When spinel Sn3N4 (Fd-3m) is calculated with vdW-DF2, the calculated bandgap is 0.45 eV. In experiments on it, the band gap is 1.55 eV (γ, spinel).
We ran HSE06@PBE on β-LiGaO2 and found that its calculated bandgap is 5.02 eV. As measured, it has an optical gap of 5.6 eV (at an unstated temperature, on a sample made by ion exchange).
We ran GGA-PBE on ordered Ge0.625Si0.375 (P3m1, no. 156) and found that its calculated bandgap is 0.33 eV.
We ran GGA-PBEsol on ZnTa2O6 (C2/m) (at 15 GPa) and found that its calculated bandgap is 3.44 eV. As measured, ZnTa2O6 (Pbcn) at ambient pressure has a band gap of 4.36 eV.
We ran GGA-PBEsol on an ultrathin sheet of NbSeTe (+2% biaxial strain in its plane) and found that its calculated bandgap is 0.00 eV.
When a sheet of ZrSe2 (on the lattice of VSe2) is calculated with HSEsol, the calculated bandgap is 0.00 eV.
We ran GGA-PBE on baddeleyite (ZrO2) and found that its calculated bandgap is 3.66 eV. Experimentally, ZrO2 (P21/c) has a band gap of 5.5 eV.
When FeCoPd2 (Cmmm, no. 65) is calculated with GGA-PBE, the calculated bandgap is 0.00 eV.
When AsVSe2Te2 (P2/m, no. 10) is calculated with DFT-LDA, the calculated bandgap is 0.00 eV.
We ran GGA-PBEsol on AuInSnO4 (Pmc21, no. 26) and found that its calculated bandgap is 0.00 eV.
We ran HSEsol on double perovskite Ba2FeMoO6 (Fm-3m, no. 225) and found that its calculated bandgap is 0.00 eV.
We ran AM05 on LaMnSi2 (Cmcm, no. 63) (-3% biaxial strain in the (100) plane, other dimensions held) and found that its calculated bandgap is 0.00 eV.
We ran r²SCAN on WTiSe2Te2 (P-6m2, no. 187) and found that its calculated bandgap is 0.00 eV.
We ran DFT-LDA on InAl2NSb2 (I-4m2, no. 119) and found that its calculated bandgap is 0.00 eV.
We ran HSE on BeZn3Te4 (P3m1, no. 156) and found that its calculated bandgap is 2.54 eV.
We ran DFT-LDA on tetradymite-type Sb2SeTe2 (+3% biaxial strain in the (0001) plane) and found that its calculated bandgap is 0.00 eV. In experiments on unstrained Sb2SeTe2 (R-3m), the band gap is 0.34 eV (296 K, optical transmission).